Computed values

[PET-OMat-S (machine-learned potential)] PdNiGa (space group P4/nmm): ΔHf = -0.44 eV atom⁻¹
[LAK] BaAg2SnS2Se2 (space group C2): average electron effective mass = 0.28 m_e
[r2SCAN+rVV10] BiScSeTe2 (space group R-3m): lowest zone-center optical phonon frequency (negative if imaginary) = 14.99 cm^-1
[DFT-HSE06] PdCu4Sb (space group F-43m), sheared by +1.12% between the [001] and [110] axes: lowest zone-center optical phonon frequency (negative if imaginary) = 31.62 cm^-1
[DFT-HSE06] monoclinic InNbO4, sheared by +1.5% between the [100] and [010] axes: average nearest-neighbor distance ⟨dNN⟩ = 1.944 angstrom, minimum first-shell coordination distance d_min of O = 1.868 angstrom, maximum distance from O to its first-shell neighbors = 2.167 angstrom
[revM11] InGa5P6 (space group R3): calculated direct gap Eg,dir = 6.300 eV
[DFT-r2SCAN] MgCdSe2 (space group R3m), on the lattice of MgZnSe2: average nearest-neighbor distance ⟨dNN⟩ = 2.494 angstrom, avg. NN distance at the Cd site (4 neighbors) = 2.554 angstrom
[DFT (LDA)] CaAl2S4 (space group P-42m): calculated direct gap Eg,dir = 2.728 eV; vs measured: CaAl2S4 (Fddd): band gap 4.83 eV (single crystal, 13 K, optical absorption)
[DFT-HSE06] MgHf2Au3 (space group P4/mmm): density of states N(E) averaged over approximately EF ± 0.2 eV = 0.622 states/eV per atom
[DFT-HSE06] Hf4CO (space group P2/m): bulk elastic modulus = 173 GPa
[HISS] TaNb3Mo4 (space group Pmmm), uniaxially strained by +1.6% along [010], zero transverse strain: density of states N(E) averaged over approximately EF ± 0.2 eV = 0.572 states/eV per atom, E_strain = 3.921 meV/atom, uniaxial tensile stress (negative in compression) = 4.591 GPa
[HISS+SOC] Sr2NiCuSb2 (space group P-6m2), +2.4% biaxial strain in the (0001) plane: density of states N(E) averaged over approximately EF ± 0.2 eV = 0.238 states/eV per atom, E_strain = 13.62 meV/atom, average of the two in-plane principal stresses (tension taken as positive) = 3.378 GPa
[DFT-PBEsol] Na2AcLuS4 (space group P2/m), cell parameters taken from Na2AcLuSe4: calculated direct gap Eg,dir = 2.557 eV
[optB88-vdW] AgGeSeS2 (space group C2/m), -1.5% biaxial strain in the (001) plane: density of states N(E) averaged over approximately EF ± 0.2 eV = 0.572 states/eV per atom
[HLE17] BaMg2Sb2 (space group Fddd): calculated E_gap = 1.20 eV
[vdW-DF3-opt2] MgCd2Sn2Te5 (space group I-4m2): average volume per atom = 38.4 Å³ per atom